compound & space group & case & functional & result & expt. \\
\hline
Na$_6$VH$_8$ (sodium vanadium hydride) & Fm$\bar{3}$m & - & r2SCAN meta-GGA & H Bader charge -0.76 e & - \\
Pb(PF$_6$)$_2$ & P$\bar{4}$m2 & - & r2SCAN+rVV10 & density 3.93 g/cc; E$_{hull}$ (compound itself excluded from the hull) 30 meV atom⁻¹; cohesive energy per atom 4.18 eV per atom & - \\
Ac2O2Se & Pnma & - & DFT (PBE) & magnetic moment 0.00 Bohr magnetons per atom & - \\
Mn$_3$CoP$_4$ (manganese cobalt phosphide) & Pm & - & r2SCAN meta-GGA & V/N 12.1 A^3/atom & - \\
Fe-Pd-Au compound FePd$_2$Au & P4/mmm & - & r2SCAN meta-GGA & average energy of the filled Au d states -4.79 eV & - \\
RbScF$_4$ (rubidium scandium fluoride) & Cmcm & - & a learned potential, on a structure that the potential relaxed and DFT didn't & volume after relaxation with a machine-learning interatomic potential instead of DFT 17.59 A^3/atom; MLIP formation energy (MLIP-relaxed structure, no DFT relaxation) -3.892 eV per atom; MLP-predicted formation energy with respect to competing phases for a structure relaxed by the MLP only, without DFT 17 meV atom⁻¹ & - \\
CsCoCrF$_6$ (cesium cobalt chromium fluoride) & C2/m & - & r2SCAN+U & largest local moment 2.63 μ_B; net magnetization 0.00 T; energy of the lowest non-ferromagnetic order relative to the ferromagnetic state -6 meV per magnetic atom & - \\
Rb2Na9LiO6 & Pm & - & r2SCAN meta-GGA & heat of formation -1.33 eV per atom & - \\
B$_6$Se & R$\bar{3}$m & - & r2SCAN+rVV10 & density 3.61 g/cc; E$_{hull}$ (compound itself excluded from the hull) -9 meV atom⁻¹; cohesive energy per atom 5.89 eV per atom & - \\
PbPt2I6 & P-1 & - & r2SCAN+rVV10 & heat of formation -0.25 eV per atom & - \\
Li$_2$FeCrO$_4$ (lithium iron chromium oxide) & Pmm2 & - & r2SCAN+U & magnetic moment 0.00 Bohr magnetons per atom & - \\
Ruddlesden-Popper Sr$_3$Mn$_2$O$_7$ & - & NM calculation & DFT (PBE) & calculated band gap 0.00 eV & - \\
Sc-Ti-Co compound ScTiCo$_2$ & Fm$\bar{3}$m & - & r2SCAN meta-GGA & G-modulus 77 GPa; Young's modulus 193 GPa & - \\
Nb-Mn-Zn compound NbMnZn & P$\bar{6}$2m & - & r2SCAN meta-GGA & heat of formation 0.00 eV per atom & - \\
LiCaBi & Pnma & - & HSE06 hybrid DFT & calculated minimum direct band gap 1.03 eV & - \\
CsBaFe$_4$P$_4$ (cesium barium iron phosphide) & P4/mmm & - & r2SCAN meta-GGA & V/N 20.7 A^3/atom & - \\
Ti$_2$Fe$_4$GaAs (titanium iron gallium arsenide) & P4/mmm & - & r2SCAN meta-GGA & magnetic moment 0.00 Bohr magnetons per atom & - \\
BiAuSe$_2$ (bismuth gold selenide) & P$\bar{3}$m1 & - & r2SCAN+rVV10 & density 9.56 g/cc; E$_{hull}$ (compound itself excluded from the hull) 194 meV atom⁻¹; cohesive energy per atom 3.04 eV per atom & - \\
FeTaV$_2$O$_8$ (iron tantalum vanadium oxide) & Immm & - & r2SCAN+U & calculated band gap 1.10 eV & - \\
GdXeBr$_3$ & I4$_1$32 & - & r2SCAN+rVV10 & calculated band gap 3.53 eV & - \\
Sm-Rh-Bi compound SmRhBi & Pnma & - & r2SCAN meta-GGA & density 11.05 g/cc; E$_{hull}$ (compound itself excluded from the hull) 5 meV atom⁻¹; electronic density of states at the Fermi level N(E$_F$) 0.55 per eV per atom & - \\
TlYSe2 & R-3m & - & r2SCANh & heat of formation -1.66 eV per atom & - \\
SrPb$_2$WO$_6$ (strontium lead tungsten oxide) & I4/m & - & r2SCANh & calculated band gap 2.76 eV & - \\
ScInTe$_2$ (scandium indium telluride) & R$\bar{3}$m & - & r2SCAN+rVV10 & heat of formation -0.99 eV per atom & - \\
ScCoNiH$_6$ (scandium cobalt nickel hydride) & P$\bar{6}$m2 & - & r2SCAN meta-GGA & magnetic moment 0.00 Bohr magnetons per atom & - \\
NaTl2RhF6 & Fm-3m & - & HSE06 hybrid DFT & calculated minimum direct band gap 3.99 eV & - \\
ScVBO4 & Pnma & - & r2SCAN meta-GGA & density 4.06 g/cc; E$_{hull}$ (compound itself excluded from the hull) 112 meV atom⁻¹; cohesive energy per atom 6.65 eV per atom & - \\
Sr-Sn compound Sr$_5$Sn$_3$ & I4/mcm & - & DFT (PBE) & V/N 38.3 A^3/atom & volume 36.60 Å³/atom (diffraction) \\
Ca$_2$BeAs$_2$ (calcium beryllium arsenide) & Cmce & - & r2SCAN meta-GGA & heat of formation -0.97 eV per atom & - \\
Li13Co6RuO20 & P1 & - & r2SCAN+U & largest local moment 1.39 μ_B; energy of the lowest non-ferromagnetic order relative to the ferromagnetic state -5 meV per magnetic atom & - \\
Li$_3$Tl$_2$CuFe$_2$Se$_6$ & P2 & - & r2SCAN meta-GGA & magnetic moment 0.00 Bohr magnetons per atom & - \\
Hf$_2$MoGe$_2$ (hafnium molybdenum germanide) & P4/mbm & - & r2SCAN meta-GGA & V/N 17.4 A^3/atom & - \\